Calculated properties

Y4In3BN8 [P3m1, #156], at 5 GPa | r²SCAN | volume per atom 15.4 Å³/atom
Ga3InSbAs3 [P1, #1] | LC-ωPBE | volume per atom 24.2 Å³/atom
IrMoTaMn [P-43m, #215] | r²SCAN (remark: doubtful) | volume per atom 15.3 Å³/atom
ZnAg2BaSb [Imm2, #44] | HSE | volume per atom 25.5 Å³/atom
KCaSbBr2Cl4 [C2] | HSE | volume per atom 34.5 Å³/atom
RhBaRbF6 [F-43m, #216] | r²SCAN | volume per atom 15.6 Å³/atom
SnGeSe2 [C2/m], +1% uniaxial strain along [0001] | TM | volume per atom 24.0 Å³/atom
Ga2In2N3As [P3m1, #156] | GGA-PBEsol | volume per atom 16.0 Å³/atom
Sc4SbTe2Se [I4/mmm] | SOGGA | volume per atom 23.1 Å³/atom
C2N4O4S3 [C2/c, #15], at 3 GPa | r²SCAN+D3(BJ) | volume per atom 13.0 Å³/atom; vs measured: C2N4O4S3 (C2/c) at ambient pressure: volume 15.61 Å³/atom (293 K, diffraction)
HfSn2O4 [P42/mbc, #135] | r²SCAN+D3(BJ)-ATM | volume per atom 17.0 Å³/atom
InAuNi [Imma, #74], +1.6% uniaxial strain along [010] | GGA-PBEsol | volume per atom 18.0 Å³/atom